Benchmark for C4H7AsO2S2 (Fdd2)

Volume. Experiment gives 10.78 Å³/atom (122 K, diffraction). Calculations give 10.42 Å³/atom with r²SCAN+rVV10.